Simulation summary

We ran AM05 on TaIrRhZn (No. 44) and found that its theoretical bandgap energy is 0.0 eV.
We ran LDA on PbCd4Se5 (No. 44) and found that its theoretical bandgap energy is 1.1 eV.
When orthorhombic magnesium germanium nitride is calculated with HSE, the theoretical bandgap energy is 4.2 eV. As measured, MgGeN2 (Pna21) has a band gap of 4.28 eV (film, optical transmittance).
When Pb2Ti3O8 (No. 12) (+1.5% biaxial strain in the (010) plane) is calculated with HSE, the theoretical bandgap energy is 3.0 eV.
We ran SG4 on Al5Sn (Cmmm) (on the lattice of Al5Ge) and found that its theoretical bandgap energy is 0.0 eV.
When ordered Sn0.125Ge0.125Si0.75 (No. 111) is calculated with LDA (remark: doubtful: the gap is so narrow that the bands may be crossed or inverted), the theoretical bandgap energy is 0.0 eV.
When Y2Pt6B (No. 225) is calculated with GGA-PBEsol, the theoretical bandgap energy is 0.0 eV.
When Mg2HgBN3 (No. 194) is calculated with revTPSS, the theoretical bandgap energy is 0.0 eV.
When AlBP2 (Pmc21) is calculated with MVS, the theoretical bandgap energy is 0.8 eV.
When BaCuSn (No. 187) (on the lattice of BaAuSn) is calculated with r²SCAN, the theoretical bandgap energy is 0.0 eV.
When Nb2OsNiSn2 (No. 122) is calculated with HSE, the theoretical bandgap energy is 0.6 eV.
When Cu3TiS2Te2 (No. 35) is calculated with HSE, the theoretical bandgap energy is 0.0 eV.
We ran GW (G0W0@r²SCAN) on anti-Ruddlesden–Popper Ca4As2O (I4/mmm) and found that its theoretical bandgap energy is 2.5 eV.
We ran HSE on Cu2HgSnS2Se2 (No. 5) and found that its theoretical bandgap energy is 0.6 eV.
We ran HSE on Cd5ZnS4Te2 (Cm) and found that its theoretical bandgap energy is 1.3 eV.
When ordered CdSn0.5Si0.5P2 (No. 82) (+2.4% biaxial strain in the (110) plane) is calculated with HSE, the theoretical bandgap energy is 1.7 eV.